Calculated properties

1. monoclinic Cl<sub>8</sub>HfTi [P2]: r2SCAN meta-GGA (remark: doubtful: it includes the strain energy of another functional's geometry) formation enthalpy -2.0 eV atom⁻¹
2. PtNiGeSi [Pm], -0.5% biaxial strain in the (010) plane: DFT (PBE) density of states N(E) averaged over approximately E<sub>F</sub> ± 0.2 eV 0.358 states/eV per atom, ΔE vs. the undeformed cell 0.426 meV atom⁻¹, mean in-plane stress (negative in compression) -0.870 GPa
3. orthorhombic N<sub>4</sub>Nb<sub>3</sub>Ta [Pmm2], ε = +3% along [010], all other strain components zero: DFT (PBE) (remark: doubtful) effective mass of electrons 0.28 m_e
4. tetragonal CoMnO<sub>5</sub>Sr<sub>2</sub> [P4/mmm]: DFT (PBE) cell length a 5.483 angstrom, cell parameter along the c axis 3.782 angstrom, theoretical density 5.392 g/cc, nearest-neighbor distance averaged over all atoms 2.067 angstrom, d<sub>min</sub>(O–first shell) 1.882 angstrom, maximum first-shell bond length around oxygen 1.995 angstrom
5. cubic perovskite barium titanate, sheared by +2.25% between the [110] and [001] axes: DFT (PBEsol) (remark: without LO-TO splitting) highest phonon wavenumber at q = 0 (without LO–TO splitting) 476 1/cm [measured: unstrained BaTiO3 (P4mm): highest zone-centre phonon 515 cm⁻¹ (single crystal, Raman)]
6. hexagonal C<sub>2</sub>SiTi [P6<sub>3</sub>mc], under uniaxial strain of -1.5% in the [1-100] direction: DFT (PBE) minimum optical phonon frequency ω<sub>min</sub> at the Γ point (imaginary modes negative) 95.42 1/cm
7. indium monosulfide, atomically thin sheet, uniaxial strain of +1.5% parallel to the shortest primitive vector: DFT (PBEsol) E<sub>vac</sub> − E<sub>VBM</sub> 6.4 eV
8. monoclinic SSe<sub>2</sub>Sn<sub>4</sub>Te [Pm]: rev-vdW-DF2 directionally averaged hole effective mass (harmonic mean) 0.260 m_e
9. trigonal C<sub>3</sub>NbTaW [P3m1]: DFT (PBEsol) formation enthalpy -0.4 eV atom⁻¹
10. rhombohedral STeW [R3m], (0001) in-plane biaxial strain of +1%, no out-of-plane cell relaxation: PET-OMat-S+D3(BJ) (machine-learned potential) minimum optical phonon frequency ω<sub>min</sub> at the Γ point (imaginary modes negative) 157.9 1/cm
11. HfZrO4 [Pc], at 3 GPa: HSEsol computed band gap 5.3 eV
12. BaPbZr2O6 [Cm]: DFT (PBEsol) effective mass of electrons 0.67 m_e